We ran HSE06 on lead hexafluorozirconate in Fm-3m, cubic and found that its density is 3.807 g/cm³, its mean distance to the nearest neighbour is 2.071 Å, its lattice constant a is 8.961 Å and its mean distance from the Pb site to its 6 nearest neighbours is 2.466 Å. Experiment gives PbZrF6 (Cmme) a density of 5.9 g/cm³.

When rock-salt aluminum nitride (+1.2% biaxial strain in the (001) plane) is calculated with r2SCAN, the density is 4.086 g/cm³, the mean distance to the nearest neighbour is 1.999 Å, the shortest distance from Al to its first shell of neighbours is 1.999 Å, the longest distance from Al to its first shell of neighbours is 2.041 Å and the strain normal to the (001) plane is -0.874 %. As measured, unstrained AlN (wurtzite, P63mc) has a density of 3.26 g/cm³ (300 K).

When GaPd5Y in P4/mmm, tetragonal is calculated with r2SCAN, the density is 9.727 g/cm³, the mean distance to the nearest neighbour is 2.621 Å, the lattice constant a is 4.077 Å, the lattice constant c is 7.094 Å and the mean distance from the Ga site to its 8 nearest neighbours is 2.517 Å.

We ran r2SCAN on SnHf2N in R3m, rhombohedral and found that its density is 12.23 g/cm³, its mean distance to the nearest neighbour is 2.446 Å, its lattice constant a is 3.242 Å, its lattice constant c is 21.90 Å and its mean distance from the Hf site to its 3 nearest neighbours is 2.258 Å.

We ran r2SCAN on PtHfSi in F-43m, cubic (-2% uniaxial strain along [001]) and found that its density is 12.04 g/cm³, its mean distance to the nearest neighbour is 2.621 Å, its shortest distance from Si to its first shell of neighbours is 2.621 Å, its longest distance from Si to its first shell of neighbours is 2.621 Å and its mean transverse strain is 0.727 %.

When Au2ZnSnS3Se in P1 is calculated with r2SCAN, the density is 6.553 g/cm³, the mean distance to the nearest neighbour is 2.359 Å, the lattice constant a is 5.900 Å, the lattice constant b is 6.030 Å, the lattice constant c is 6.790 Å and the mean distance from the Au site to its 4 nearest neighbours is 2.680 Å.

We ran PBEsol on Sn4Te5 in I4/m, tetragonal and found that its density is 6.501 g/cm³, its mean distance to the nearest neighbour is 2.998 Å, its lattice constant a is 9.610 Å, its lattice constant c is 6.156 Å and its mean distance from the Te site to its first shell of neighbours is 3.072 Å.

We ran r2SCAN on Au2SrGe2 in I4/mmm, tetragonal and found that its density is 9.397 g/cm³, its mean distance to the nearest neighbour is 2.787 Å, its lattice constant a is 4.587 Å, its lattice constant c is 10.53 Å and its mean distance from the Ge site to its 4 nearest neighbours is 2.611 Å. Experimentally, it has a density of 9.89 g/cm³ (ThCr2Si2 type, X-ray density, X-ray diffraction) and a = 4.51, c = 10.35 Å (single crystal, single-crystal X-ray diffraction).

When ZrVGe in I4/mmm is calculated with r2SCAN, the density is 7.045 g/cm³, the mean distance to the nearest neighbour is 2.659 Å, the lattice constant a is 3.734 Å, the lattice constant c is 14.53 Å and the mean distance from the Ge site to its 9 nearest neighbours is 2.699 Å. When ZrVGe (I4/mmm) is measured, a = 3.754, c = 14.488 Å (powder X-ray diffraction).

We ran HSE06 on ordered Ga2Te0.5Se2.5 in P1, triclinic and found that its density is 5.035 g/cm³, its mean distance to the nearest neighbour is 2.435 Å, its lattice constant a is 6.735 Å, its lattice constant b is 6.874 Å, its lattice constant c is 6.898 Å and its mean distance from Se to its 2 nearest neighbours is 2.442 Å.

When PbSr3Te4 in Pmmm, orthorhombic is calculated with r2SCAN, the density is 5.482 g/cm³, the mean distance to the nearest neighbour is 3.322 Å, the lattice constant a is 4.715 Å, the lattice constant b is 6.671 Å, the lattice constant c is 9.441 Å and the mean distance from the Te site to its 6 nearest neighbours is 3.336 Å.

We ran r2SCAN on Sc2La6SO in Fm-3m, cubic and found that its density is 5.259 g/cm³, its mean distance to the nearest neighbour is 2.814 Å, its lattice constant a is 10.71 Å, its mean distance from O to its 6 nearest neighbours is 2.535 Å and its mean distance from S to its 6 nearest neighbours is 2.818 Å.

We ran PBEsol on PbMg4Te3Se2 in C2/m and found that its density is 5.601 g/cm³, its mean distance to the nearest neighbour is 2.837 Å, its lattice constant a is 13.80 Å, its lattice constant b is 4.132 Å, its lattice constant c is 10.17 Å and its β of the conventional cell is 120.2 °.

When Cu2AgAsSe4 in I-42m, tetragonal is calculated with r2SCAN, the density is 5.707 g/cm³, the mean distance to the nearest neighbour is 2.430 Å, the lattice constant a is 5.804 Å, the lattice constant c is 10.81 Å and the mean distance from the As site to its 4 nearest neighbours is 2.413 Å.

We ran HSE06 on Ga2HgSeTe3 in P1, triclinic and found that its density is 6.103 g/cm³, its mean distance to the nearest neighbour is 2.566 Å, its lattice constant a is 6.103 Å, its lattice constant b is 6.146 Å, its lattice constant c is 7.198 Å and its mean distance from the Ga site to its 4 nearest neighbours is 2.589 Å.

We ran r2SCAN on La3As2Sb in P-3m1, trigonal and found that its density is 6.037 g/cm³, its mean distance to the nearest neighbour is 3.138 Å, its lattice constant a is 4.461 Å, its lattice constant c is 10.99 Å and its mean distance from the Sb site to its 6 nearest neighbours is 3.245 Å.

We ran r2SCAN on dimolybdenum nitride in Pnnm, orthorhombic and found that its density is 9.395 g/cm³, its mean distance to the nearest neighbour is 2.024 Å, its lattice constant a is 4.836 Å, its lattice constant b is 5.184 Å, its lattice constant c is 2.904 Å and its mean distance from the Mo site to its 3 nearest neighbours is 2.103 Å. When Mo2N (cubic, Fm-3m) is measured, the density is 9.46 g/cm³ (298 K).

When ordered PbSnSeS0.5Te0.5 in Cm, monoclinic is calculated with HSE06, the density is 6.896 g/cm³, the mean distance to the nearest neighbour is 2.901 Å, the lattice constant a is 14.43 Å, the lattice constant b is 4.324 Å, the lattice constant c is 7.615 Å and the β of the conventional cell is 100.7 °.

When ReHf2S3Te3 in P3m1, trigonal is calculated with r2SCAN+rVV10, the density is 7.561 g/cm³, the mean distance to the nearest neighbour is 2.624 Å, the lattice constant a is 3.715 Å, the lattice constant c is 18.78 Å and the mean distance from the Re site to its 6 nearest neighbours is 2.552 Å.

When rock-salt CdS in Fm-3m (+0.5% biaxial strain in the (110) plane) is calculated with HSE06, the density is 5.884 g/cm³, the mean distance to the nearest neighbour is 2.728 Å, the shortest distance from S to its first shell of neighbours is 2.728 Å, the longest distance from S to its first shell of neighbours is 2.740 Å and the strain normal to the (110) plane is -0.421 %. Experiment gives unstrained CdS (P63mc) a density of 4.82 g/cm³ (300 K).

We ran PBEsol on TaMoAu2 in Cmmm and found that its density is 17.02 g/cm³, its mean distance to the nearest neighbour is 2.763 Å, its lattice constant a is 5.526 Å, its lattice constant b is 8.535 Å, its lattice constant c is 2.775 Å and its mean distance from the Au site to its 12 nearest neighbours is 2.854 Å.

We ran HSE06 on ScCdAsS in R3m, rhombohedral and found that its density is 4.063 g/cm³, its mean distance to the nearest neighbour is 2.540 Å, its lattice constant a is 4.253 Å, its lattice constant c is 20.70 Å and its mean distance from the Sc site to its 4 nearest neighbours is 2.576 Å.

When Cs3LaY2S6 in Cm is calculated with r2SCAN, the density is 4.125 g/cm³, the mean distance to the nearest neighbour is 2.958 Å, the lattice constant a is 7.201 Å, the lattice constant b is 12.47 Å, the lattice constant c is 8.488 Å and the β of the conventional cell is 106.4 °.

We ran r2SCAN on IrMo2 in I4/mmm, tetragonal and found that its density is 13.99 g/cm³, its mean distance to the nearest neighbour is 2.722 Å, its lattice constant a is 2.722 Å, its lattice constant c is 12.31 Å and its mean distance from the Ir site to its 12 nearest neighbours is 2.734 Å.

We ran PBEsol on Sc2CS in R-3m, rhombohedral and found that its density is 3.770 g/cm³, its mean distance to the nearest neighbour is 2.390 Å, its lattice constant a is 3.414 Å, its lattice constant c is 17.54 Å and its mean distance from the C site to its 6 nearest neighbours is 2.318 Å.

We ran r2SCAN on In2B2P3Sb in R3m, rhombohedral and found that its density is 4.794 g/cm³, its mean distance to the nearest neighbour is 2.187 Å, its lattice constant a is 3.817 Å, its lattice constant c is 38.36 Å and its mean distance from the In site to its first shell of neighbours is 2.467 Å.

When Ca2NiPd in Immm is calculated with r2SCAN, the density is 4.938 g/cm³, the mean distance to the nearest neighbour is 2.991 Å and the mean distance from Pd to its 8 nearest neighbours is 2.992 Å.

When Bi2AgAu3 in I4/mmm, tetragonal is calculated with r2SCAN, the density is 12.88 g/cm³, the mean distance to the nearest neighbour is 2.794 Å, the lattice constant a is 4.099 Å, the lattice constant c is 17.15 Å and the mean distance from the Ag site to its 6 nearest neighbours is 2.867 Å.

We ran r2SCAN on NaCuHgSnSSe3 in P1 and found that its density is 5.291 g/cm³, its mean distance to the nearest neighbour is 2.444 Å, its lattice constant a is 5.970 Å, its lattice constant b is 6.038 Å, its lattice constant c is 7.194 Å and its mean distance from Na to its 4 nearest neighbours is 2.756 Å.

We ran r2SCAN on Pt2Zr in I4/mmm, tetragonal and found that its density is 15.25 g/cm³, its mean distance to the nearest neighbour is 2.803 Å, its lattice constant a is 3.476 Å, its lattice constant c is 8.680 Å and its mean distance from the Zr site to its 10 nearest neighbours is 2.850 Å.

We ran r2SCAN on half-Heusler SnIrNb (+0.8% biaxial strain in the (001) plane) and found that its density is 11.14 g/cm³, its mean distance to the nearest neighbour is 2.694 Å, its shortest distance from Nb to its first shell of neighbours is 2.694 Å, its longest distance from Nb to its first shell of neighbours is 2.694 Å and its strain normal to the (001) plane is -0.768 %.

We ran r2SCAN on indium antimonide in P4_2/mnm, tetragonal and found that its density is 5.279 g/cm³, its mean distance to the nearest neighbour is 2.824 Å, its lattice constant a is 8.007 Å, its lattice constant c is 4.644 Å and its mean distance from the In site to its 4 nearest neighbours is 2.845 Å. When InSb (F-43m) is measured, the density is 5.78 g/cm³ (300 K).